Simulation summary

indium gallium aluminum oxide (InGa2AlO6) (space group C2/c) by HSEsol → calculated band gap 3.94 eV
CeV2O5 (space group Pbam) by HSE → calculated band gap 1.36 eV
BaSO4 (space group Pnma) by HSE → calculated band gap 8.12 eV
orthorhombic As2Si by an optimally tuned hybrid with spin-orbit coupling → calculated band gap 1.62 eV
O14Rb2Te2U3 (space group P-1) by r2SCAN+rVV10 → calculated band gap 2.24 eV
GaGe2Sb (space group R3m) by r²SCAN → calculated band gap 0.00 eV
Ge3NaP3 (space group Pmc21) by HSE → calculated band gap 1.80 eV; vs expt.: band gap 2.06 eV (powder, diffuse reflectance)
sodium tin sulfide (Na2SnS2) (space group Pnma) by r2SCAN+rVV10 → calculated band gap 0.55 eV
α-CsF2H by rev-vdW-DF2 → calculated band gap 6.45 eV
lithium thallium molybdenum oxide (LiTl3Mo2O8) (space group P63mc) by HSE → calculated band gap 4.70 eV
Cs2GeTe4 (space group Pnma) by an optimally tuned hybrid with spin-orbit coupling → calculated band gap 1.38 eV
NaCl-type BaO by HSE → calculated band gap 3.30 eV; vs expt.: band gap 4.0 eV (rocksalt)
BaCu2SnSe4 (space group Ama2) by an optimally tuned hybrid with spin-orbit coupling → calculated band gap 1.85 eV; vs expt.: band gap 1.72 eV (powder)
neodymium indium sulfide (Nd3InS6) (space group Pnnm) by HSE (remark: 4f levels left out) → calculated band gap 1.70 eV
chromium vanadium telluride (CrV2Te4) (space group Cm) by r²SCAN → calculated band gap 0.00 eV
Mg2CdZnS4 (space group Pmn21) by HSE → calculated band gap 3.53 eV
Sc5In3 (space group P63/mcm) by r²SCAN → calculated band gap 0.00 eV
P4Se5 (space group P21) by HSE → calculated band gap 2.22 eV
BaGe2O5 (space group Cmce) by r2SCAN+rVV10 → calculated band gap 2.81 eV
MgCd3S4 (space group P-43m) by HSE → calculated band gap 2.65 eV
As2S5Tl4 (space group Cm) by HSE → calculated band gap 1.54 eV
bismuth indium selenide (BiInSe) (space group Pnma) by G0W0 with spin-orbit coupling → calculated band gap 0.67 eV
calcium titanium oxide (Ca6TiO8) (space group Fm-3m) by r2SCANh → calculated band gap 4.92 eV
orthorhombic SbZn by HSE → calculated band gap 0.62 eV; vs expt.: band gap 0.56 eV (298 K, from conductivity slope or optical absorption edge, not stated which)
Ga2Se5 (space group C2/m), start: r²SCAN by GW (G0W0 from r2SCAN) → calculated band gap 1.99 eV
Sc5Tl4 (space group P63/mcm) by r²SCAN → calculated band gap 0.00 eV
Na2WO4 (space group Fd-3m) by HSE → calculated band gap 6.71 eV
ISbTe (space group C2/m) by HSE → calculated band gap 1.19 eV; vs expt.: ISbTe (phase not stated): optical gap 1.25 eV (along c, light polarised E parallel to c)
STeZr (space group P3m1) by HSE (remark: without spin-orbit coupling) → calculated band gap 0.28 eV
SrAs2O6 (space group P-31m) by HSE → calculated band gap 5.67 eV
strontium aluminum antimonide (Sr3AlSb3) (space group Cmce) by DD-r2SCANH with spin-orbit coupling → calculated band gap 1.08 eV; vs expt.: band gap 0.7 eV
ordered Mg0.75Hg0.25Te (space group P-43m) by DD-RSH-CAM with spin-orbit coupling → calculated band gap 2.23 eV